- ZnCN2 (I-42d), external pressure of 6 GPa: DFT-LDA volume 11.2 Å³ per atom [lab value: ZnCN2 (I-42d) at ambient pressure: volume 13.16 Å³/atom (293 K, diffraction)]